DFT results

When EuIn2Si2 (space group P4mm, No. 99) (+2.4% [001] uniaxial strain, lateral dimensions fixed) is calculated with DFT (PBEsol), the maximum site-projected spin moment is 6.578 μ_B, the energy relative to the unstrained structure is 2.555 meV per atom and the uniaxial stress (tension positive) is 1.415 GPa.
We ran PBE0 on ZnV2P4O14 (space group P-1) and found that its maximum site-projected spin moment is 1.887 μ_B.
When CoPd3Ni2 (space group Fd-3m, No. 227) is calculated with DFT (PBE), the maximum site-projected spin moment is 1.920 μ_B.
We ran DFT (PBE) on Cr6BPb5C (space group Amm2) and found that its maximum site-projected spin moment is 2.450 μ_B.
When ZrVCN (space group P4/mmm, No. 123) (in the ZrNbCN lattice) is calculated with WC (remark: doubtful), the maximum site-projected spin moment is 0.487 μ_B.
In experiments on BiFeO3 (perovskite, R3c), the ordered moment is 3.7 μB (for Fe, neutron diffraction). We ran r2SCAN meta-GGA on bismuth ferrite (space group R3c, No. 161) (AFM, alternating (0001) planes) and found that its maximum site-projected spin moment is 3.726 μ_B.
When MnTi2SnO6 (space group R3, No. 146) is calculated with DFT-LDA, the maximum site-projected spin moment is 4.453 μ_B.
We ran r2SCAN meta-GGA on CrNbO4 (space group Cmmm) and found that its maximum site-projected spin moment is 2.839 μ_B.
When In2Mn2O7 (space group Fd-3m) (spins ferromagnetic) is calculated with HSE06 hybrid DFT, the maximum site-projected spin moment is 3.028 μ_B.
When LiMoP2O8 (space group P21/c, No. 14) (ε_[100] = -4.5%, uniaxial) is calculated with DFT (PBE), the maximum site-projected spin moment is 0.853 μ_B, the energy relative to the unstrained structure is 10.87 meV per atom and the uniaxial stress (tension positive) is -5.641 GPa.
We ran HSEsol on TaV3O8 (space group Amm2, No. 38) (ε_[010] = +1%, uniaxial) and found that its maximum site-projected spin moment is 1.655 μ_B.
When Zr18Ni2Ge3Si (space group Pmmm) is calculated with DFT (PBE), the maximum site-projected spin moment is 0.000 μ_B.
When AgFe3F10 (space group Cc, No. 9) is calculated with r2SCAN meta-GGA, the maximum site-projected spin moment is 4.210 μ_B.
We ran r2SCAN meta-GGA on a freestanding sheet of VCrCl6 (uniaxially strained in-plane by -1%, normal to a shortest lattice vector) and found that its maximum site-projected spin moment is 2.948 μ_B.
When Ag2MnF5 (space group C2/c, No. 15) is calculated with PBE+U, the maximum site-projected spin moment is 3.880 μ_B.
When K3CuFeO4 (space group Cmcm, No. 63) is calculated with r2SCAN meta-GGA, the maximum site-projected spin moment is 2.740 μ_B.
We ran PBE+D4 on copper gallium oxide (space group Cmmm, No. 65) (initial space group Cmmm, variant 1) and found that its maximum site-projected spin moment is 0.070 μ_B.
We ran PBE+U on BaGd2Se4 (space group Pnma, No. 62) and found that its maximum site-projected spin moment is 6.870 μ_B.
When Lu6Fe2In (space group Immm, No. 71) is calculated with DFT (PBE), the maximum site-projected spin moment is 1.350 μ_B.
When Sr2VSO6 (space group P-1) is calculated with PBE+U, the maximum site-projected spin moment is 1.880 μ_B.
We ran PBE+U on NaNiTaO4 (space group P4322, No. 95) and found that its maximum site-projected spin moment is 1.800 μ_B.
When huntite-type LaFe3B4O12 (biaxially strained by -0.75% in the (0001) plane) is calculated with rSCAN (remark: not the ground state), the maximum site-projected spin moment is 4.187 μ_B.
We ran DFT (PBEsol) on a sheet of FeTe and found that its maximum site-projected spin moment is 1.911 μ_B.
We ran DFT (PBE) on CaNiSi2O6 clinopyroxene (ε_[001] = +2%, uniaxial) and found that its maximum site-projected spin moment is 1.625 μ_B, its energy relative to the unstrained structure is 1.952 meV per atom and its uniaxial stress (tension positive) is 3.056 GPa.
We ran DFT-LDA on MnCl3 (space group R-3) and found that its maximum site-projected spin moment is 3.945 μ_B.
As measured, unstrained MnBi2Te4 (R-3m) has an ordered moment of 4.04 μB (for Mn, 10 K, neutron powder diffraction). We ran PBE+D3(BJ) on MnBi2Te4 (space group R-3m) (+1.5% uniaxial strain along [11-20]) (remark: not the ground state) and found that its maximum site-projected spin moment is 4.253 μ_B, its energy relative to the unstrained structure is 1.042 meV per atom and its uniaxial stress (tension positive) is 0.726 GPa.
When cobalt carbonate (space group R-3c, No. 167) is calculated with LAK, the maximum site-projected spin moment is 2.707 μ_B.
When Mn3Ge (Pm-3m) is measured, the ordered moment is 0.87 μB (powder, for Mn, saturation magnetisation per Mn). When Mn3Ge (space group Pm-3m, No. 221) is calculated with DFT (PBEsol) (remark: doubtful), the maximum site-projected spin moment is 1.643 μ_B.
We ran DFT (PBE) on FeAgGe4 (space group I4/mcm, No. 140) and found that its maximum site-projected spin moment is 0.610 μ_B.
We ran DFT (PBE) on HfTi2VO8 (space group P2, No. 3) and found that its maximum site-projected spin moment is 0.884 μ_B.
We ran WC on Bi2RuAlO6 (space group Fm-3m, No. 225) (remark: doubtful) and found that its maximum site-projected spin moment is 0.404 μ_B.
When CdFe2Al2O7 (space group C2/c, No. 15) is calculated with r2SCAN meta-GGA, the maximum site-projected spin moment is 3.960 μ_B.